DFT results

- tetragonal In2ScAlO6 in P4/mmm, no. 123: DFT-PBEsol mass per unit volume 5.816 g/cm³, nearest-neighbor distance averaged over all atoms 2.029 Å, unit cell dimension a 5.391 Å, unit cell dimension c 3.906 Å, mean distance between the indium site and the 12 closest atoms 2.719 Å
- MgHgIn4S8 in F-43m, +1.5% biaxial strain in the (110) plane: DFT-r2SCAN mass per unit volume 4.775 g/cm³, nearest-neighbor distance averaged over all atoms 2.563 Å, shortest Mg–X distance (X in the first shell) 2.498 Å, longest center-to-vertex distance in the Mg coordination polyhedron 2.525 Å, ε_zz (z normal to the (110) plane) -1.271 %
- Ca in P63/mmc: DFT-PBEsol mass per unit volume 1.636 g/cm³, nearest-neighbor distance averaged over all atoms 3.840 Å, unit cell dimension a 3.840 Å, unit cell dimension c 12.74 Å, mean distance between the calcium site and the 12 closest atoms 3.860 Å; vs lab value: Ca (Fm-3m): density 1.5 g/cm³ (approximate, rounded value)
- trigonal AsAlN2 in P3m1, no. 156: DFT-PBE mass per unit volume 3.694 g/cm³, nearest-neighbor distance averaged over all atoms 1.924 Å, unit cell dimension a 3.108 Å, mean distance between the arsenic site and the 4 closest atoms 2.304 Å
- rhombohedral In5Bi3 in R3m, no. 160: DFT-PBE mass per unit volume 8.155 g/cm³, nearest-neighbor distance averaged over all atoms 3.169 Å, unit cell dimension c 10.84 Å, mean distance between the indium site and the 3 closest atoms 3.209 Å
- monoclinic TiMo2SnSe8 in C2/m, no. 12: DFT-PBEsol mass per unit volume 6.154 g/cm³, nearest-neighbor distance averaged over all atoms 2.542 Å, unit cell dimension a 11.88 Å, b lattice parameter 6.722 Å, unit cell dimension c 7.756 Å, angle between the a and c axes of the conventional cell 120.4 deg
- trigonal lanthanum scandate in P3m1, no. 156: DFT-PBEsol mass per unit volume 5.681 g/cm³, nearest-neighbor distance averaged over all atoms 2.180 Å, unit cell dimension a 3.679 Å, unit cell dimension c 5.780 Å, mean distance between the lanthanum site and the 7 closest atoms 2.446 Å; vs lab value: LaScO3 (perovskite, Pnma): density 5.786 g/cm³ (from unit-cell volume)
- rhombohedral CdAuAlSe4 in R3m, no. 160: DFT-PBEsol mass per unit volume 6.310 g/cm³, nearest-neighbor distance averaged over all atoms 2.517 Å, unit cell dimension a 3.962 Å, unit cell dimension c 37.88 Å, mean distance between the Se site and its first-shell neighbors 2.638 Å
- rhombohedral Mg2AsI in R3m, no. 160: DFT-PBEsol mass per unit volume 3.330 g/cm³, nearest-neighbor distance averaged over all atoms 2.609 Å, unit cell dimension a 4.420 Å, mean distance between the Mg site and its first-shell neighbors 2.534 Å
- hexagonal KHgAs in P63mc, no. 186: DFT-PBEsol mass per unit volume 5.321 g/cm³, nearest-neighbor distance averaged over all atoms 2.856 Å, unit cell dimension a 4.535 Å, unit cell dimension c 11.03 Å, mean distance between the mercury site and the 3 closest atoms 2.632 Å
- Heusler Rh2MnSn: DFT-PBEsol mass per unit volume 10.55 g/cm³, nearest-neighbor distance averaged over all atoms 2.687 Å, unit cell dimension a 6.205 Å, mean distance between the rhodium site and the 8 closest atoms 2.687 Å; vs lab value: a = 6.252 Å (diffraction)
- Pt8Bi2Te in P4/mmm: DFT-PBEsol mass per unit volume 17.59 g/cm³, nearest-neighbor distance averaged over all atoms 2.778 Å, unit cell dimension a 3.969 Å, unit cell dimension c 12.63 Å, mean distance between the bismuth site and the 12 closest atoms 2.925 Å
- Mo4N3 in I4/mmm: DFT-PBEsol mass per unit volume 9.420 g/cm³, nearest-neighbor distance averaged over all atoms 2.107 Å, unit cell dimension a 4.226 Å, unit cell dimension c 8.406 Å, mean distance between the Mo site and its first-shell neighbors 2.123 Å
- wurtzite mercury sulfide: DFT-PBE mass per unit volume 7.128 g/cm³, nearest-neighbor distance averaged over all atoms 2.598 Å, unit cell dimension a 4.249 Å, unit cell dimension c 6.933 Å, mean distance between the mercury site and the 4 closest atoms 2.601 Å; vs lab value: HgS (phase not stated): density 8.1 g/cm³
- monoclinic Cu2InScO4 in P2/m, no. 10: DFT-PBEsol mass per unit volume 5.521 g/cm³, nearest-neighbor distance averaged over all atoms 1.902 Å, unit cell dimension a 5.664 Å, b lattice parameter 3.258 Å, unit cell dimension c 6.010 Å, angle between the a and c axes of the conventional cell 107.9 deg
- cubic potassium niobate in Pm-3m, no. 221, +2% (001) biaxial strain: DFT-PBEsol mass per unit volume 4.567 g/cm³, nearest-neighbor distance averaged over all atoms 2.172 Å, shortest Nb–X distance (X in the first shell) 1.979 Å, longest center-to-vertex distance in the Nb coordination polyhedron 2.033 Å, ε_zz (z normal to the (001) plane) -0.702 %; vs lab value: unstrained KNbO3 (cubic perovskite, Pm-3m): density 4.634 g/cm³ (calculated from crystal structure)
- cubic copper(II) selenide in Fm-3m, no. 225: PBE+D3(BJ) mass per unit volume 7.256 g/cm³, nearest-neighbor distance averaged over all atoms 2.536 Å, unit cell dimension a 5.072 Å, shortest Cu–X distance (X any atom) 2.536 Å; vs lab value: CuSe (P63/mmc): density 6 g/cm³
- trigonal AuInSSe in P3m1, no. 156: PBE+D3(BJ) mass per unit volume 6.741 g/cm³, nearest-neighbor distance averaged over all atoms 2.508 Å, unit cell dimension a 4.197 Å, mean distance between the In site and its first-shell neighbors 2.465 Å
- tetragonal Au2CdSnSe4 in I-42m, no. 121: DFT-PBEsol mass per unit volume 7.213 g/cm³, nearest-neighbor distance averaged over all atoms 2.584 Å, unit cell dimension a 6.027 Å, unit cell dimension c 11.93 Å, mean distance between the gold site and the 4 closest atoms 2.566 Å
- orthorhombic AuCuGa4 in Pmn21, no. 31: DFT-PBEsol mass per unit volume 9.133 g/cm³, nearest-neighbor distance averaged over all atoms 2.578 Å, unit cell dimension a 3.948 Å, b lattice parameter 6.480 Å, unit cell dimension c 7.667 Å
- wurtzite InSb in P63mc: DFT-PBEsol mass per unit volume 5.672 g/cm³, nearest-neighbor distance averaged over all atoms 2.821 Å, unit cell dimension a 4.598 Å, unit cell dimension c 7.567 Å, mean distance between the antimony site and the 4 closest atoms 2.823 Å; vs lab value: InSb (P63mc): a = 4.571, c = 7.522 Å (nanostructure, X-ray diffraction); InSb (cubic, F-43m): density 5.775 g/cm³ (300 K)
- 2H-zinc selenide: DFT-PBEsol mass per unit volume 5.345 g/cm³, nearest-neighbor distance averaged over all atoms 2.441 Å, unit cell dimension a 3.980 Å, unit cell dimension c 6.539 Å, mean distance between the selenium site and the 4 closest atoms 2.442 Å; vs lab value: density 5.26 g/cm³ (wurtzite, 300 K), a = 4.01, c = 6.54 Å (wurtzite)
- cubic Cd3ZnTe4 in P-43m, no. 215: DFT-PBE mass per unit volume 5.482 g/cm³, nearest-neighbor distance averaged over all atoms 2.764 Å, unit cell dimension a 6.515 Å, mean distance between the tellurium site and the 4 closest atoms 2.823 Å
- WReTe4 in P-6m2: rev-vdW-DF2 mass per unit volume 9.483 g/cm³, nearest-neighbor distance averaged over all atoms 2.720 Å, unit cell dimension a 3.600 Å, unit cell dimension c 13.74 Å, mean distance between the tellurium site and the 3 closest atoms 2.720 Å
- trigonal Sc2Al3BN6 in P3m1, no. 156: DFT-PBE mass per unit volume 3.279 g/cm³, nearest-neighbor distance averaged over all atoms 1.848 Å, unit cell dimension a 3.191 Å, unit cell dimension c 15.26 Å, mean distance between the scandium site and the 4 closest atoms 2.037 Å
- orthorhombic AlB5As6 in Amm2, no. 38: PBE+D3(BJ) mass per unit volume 3.964 g/cm³, nearest-neighbor distance averaged over all atoms 1.979 Å, unit cell dimension a 7.025 Å, b lattice parameter 3.451 Å, unit cell dimension c 18.33 Å, mean distance between the As site and its first-shell neighbors 1.977 Å
- rock-salt sodium bromide, -2.4% (001) biaxial strain: DFT-PBEsol mass per unit volume 3.398 g/cm³, nearest-neighbor distance averaged over all atoms 2.896 Å, shortest Na–X distance (X in the first shell) 2.896 Å, longest center-to-vertex distance in the Na coordination polyhedron 2.998 Å, ε_zz (z normal to the (001) plane) 1.044 %; vs lab value: unstrained NaBr (NaCl structure, Fm-3m): density 3.2 g/cm³
- trigonal SnReSe4 in P-3m1, no. 164: rev-vdW-DF2 mass per unit volume 7.401 g/cm³, nearest-neighbor distance averaged over all atoms 2.633 Å, unit cell dimension a 3.699 Å, unit cell dimension c 11.76 Å, mean distance between the rhenium site and the 6 closest atoms 2.563 Å
- trigonal GeSi5 in P31m, no. 157: DFT-PBE mass per unit volume 2.809 g/cm³, nearest-neighbor distance averaged over all atoms 2.375 Å, unit cell dimension a 6.731 Å, unit cell dimension c 6.420 Å, mean distance between the germanium site and the 4 closest atoms 2.419 Å
- ZrNi7Si8 in Cmmm: DFT-PBEsol mass per unit volume 6.327 g/cm³, nearest-neighbor distance averaged over all atoms 2.405 Å, unit cell dimension a 7.466 Å, b lattice parameter 13.38 Å, unit cell dimension c 3.820 Å, mean distance between the Ni site and its first-shell neighbors 2.547 Å
- orthorhombic AsTaS4 in Cmmm, no. 65: DFT-PBEsol mass per unit volume 5.158 g/cm³, nearest-neighbor distance averaged over all atoms 2.430 Å, unit cell dimension a 8.289 Å, b lattice parameter 8.447 Å, unit cell dimension c 3.533 Å, mean distance between the sulfur site and the 3 closest atoms 2.461 Å
- Zr2HfO6 in Immm: DFT-PBEsol mass per unit volume 7.848 g/cm³, nearest-neighbor distance averaged over all atoms 2.180 Å, unit cell dimension a 3.572 Å, b lattice parameter 5.052 Å, unit cell dimension c 10.71 Å, mean distance between the hafnium site and the 8 closest atoms 2.178 Å